| Formula | Symmetry | System | Theory | Remark | Result | experiment |
|---|---|---|---|---|---|---|
| (010)-oriented orthorhombic Y2Ni3 surface | Cmce, No. 64 | - | the study of adsorption in HSE06+D4 (starting from r2SCAN's structures) | - | H adsorption energy (HSE06+D4) -0.88 eV; energy of adsorption of CO from the D4-corrected HSE06 hybrid functional -2.77 eV; HSE06-D4 adsorption energy of H relative to that of CO 1.88 eV | - |
| (001)-oriented monoclinic SnSe3 surface | P21/m, No. 11 | - | band alignment in G0W0 (on r2SCAN's bands) | from the mean of two faces 0.5 eV apart; the crystal distorts in a learned potential | G₀W₀ ionisation potential (IP) 5.12 eV; G0W0 electron affinity 4.76 eV; G₀W₀ band-edge margin for HER at pH 7 -0.73 eV; O₂/H₂O redox energy at pH 7 relative to the G0W0 quasiparticle VBM -0.14 eV; lower of the G0W0 driving forces for HER and OER on the most stable facet at pH 7 -0.73 eV | - |
| monoclinic UMoO6 | P21/c, No. 14 | - | r2SCAN+rVV10 | - | atomic volume 16 Å³/atom | volume = 16.21 Å³/atom (diffraction) |
| tetragonal ZnBeO2 | I-42d, No. 122 | - | the study of doping limits (r2SCAN, against HSE06's band edges) | - | E_CBM − E_pin for n-type doping 0.04 eV; p-type Fermi level limit above E_v 0.48 eV; min(n-type doping limit below CBM, p-type doping limit above VBM) 0.04 eV | - |
| wurtzite BeO | P63mc, No. 186 | F interstitial | the study of a defect (r2SCAN, against HSE06's band edges) | - | defect formation enthalpy at mid-gap E_F under the growth conditions most favourable to the defect 4.95 eV; interstitial E_f at E_F = E_g/2 (elemental chemical potential) 2.12 eV | - |
| (102)-oriented triclinic Ni3Pt2 surface | P-1, No. 2 | - | r2SCAN | - | surface formation energy 1.8 J/m² | - |
| hexagonal KZnP | P63/mmc, No. 194 | - | r2SCAN | - | bulk modulus B_0 42 GPa | - |
| monoclinic ordered AgInTe0.5S1.5 | C2, No. 5 | - | r2SCAN+rVV10 | - | calculated E_gap 0.7 eV | - |
| monoclinic ordered Sr0.2Ca0.8O | C2/m, No. 12 | - | HSE06 | - | ΔE_f -2.9 eV/atom | - |
| Zr5Ge2Te2 | Cmce | (100) surface, sites: 1 | RPA, on RPBE's structures | - | RPA adsorption energy of H -0.59 eV | - |
| tetragonal PbMg7Mo16O32 | I-42m, No. 121 | - | r2SCAN+U | - | theoretical density 5.82 g cm⁻³; signed distance to the hull of all other phases (positive above) 4 meV/atom | - |
| tetragonal Zr3GeO8 | I-42m, No. 121 | without spin polarization | r2SCAN | - | atomic volume 11 Å³/atom | Zr3GeO8 (I-42m): volume = 10.91 Å³/atom (diffraction) |